Computed values

compound; space group; system; functional; remark; volume per atom [Å³ per atom]; measured
δ-MoN; P63mc; -2% uniaxial strain along [0001]; r2SCAN meta-GGA; -; 10.0; unstrained MoN (P63mc): volume = 10.01 Å³/atom (diffraction)
BiTe; R-3m; +1.5% biaxial strain in the (0001) plane; PET-MAD-S 1.6 (machine-learned potential); doubtful: it relaxed to a cell whose proportions differ from the given one's by over 8%; 33.6; unstrained BiTe (P-3m1): volume = 33.89 Å³/atom (diffraction)
CrVBi2; P-3m1; -0.8% biaxial strain in the (0001) plane; SevenNet-0 (machine-learned potential); doubtful: it relaxed to a cell whose proportions differ from the given one's by over 8%; 23.0; -
HfSiO4; R-3m; -; SevenNet-l3i5 (machine-learned potential); -; 9.3; HfSiO4 (I41/amd): volume = 10.73 Å³/atom (diffraction)
rocksalt ScN; Fm-3m; -; DFT (PBEsol); -; 11.2; volume = 11.46 Å³/atom (diffraction)
tetragonal AlCu₂Hf; P4mm; -; PET-OMat-S (machine-learned potential); -; 15.1; -
monoclinic HfLa₂BaO₆; P2₁/c; -; MACE-MPA-0 (machine-learned potential); -; 16.8; -
orthorhombic NdEuMgP₃; Pnma; -; PBE+U; -; 23.6; -
trigonal ordered SnS₀.₈Se₁.₂; P-3m1; -; rev-vdW-DF2; -; 24.9; -
Ga4AlP5; Imm2; -1% biaxial strain in the (010) plane; PET-OMat-S (machine-learned potential); -; 20.6; -
monoclinic AlBN₂; C2/m; -; rev-vdW-DF2; -; 11.2; -
trigonal PdCs₂C₂; P-3m1; -; DFT-LDA; -; 26.9; volume = 29.02 Å³/atom (diffraction)
monoclinic VTaO₅; P2₁/m; at 1.5 GPa; DFT (PBEsol); -; 12.7; VTaO5 (Pnma) at ambient pressure: volume = 16.19 Å³/atom (diffraction)
hexagonal AlSc₂P₃; P-6m2; at 5 GPa; PET-OMAD-S (machine-learned potential); -; 17.0; -
tetragonal Si₅C₃Ge₂; I-4m2; +3% biaxial strain in the (001) plane; r2SCAN meta-GGA; -; 14.4; -
rhombohedral TlGaSe₂; R-3m; -; DFT (PBEsol); -; 23.6; TlGaSe2 (I4/mcm): volume = 26.01 Å³/atom (diffraction)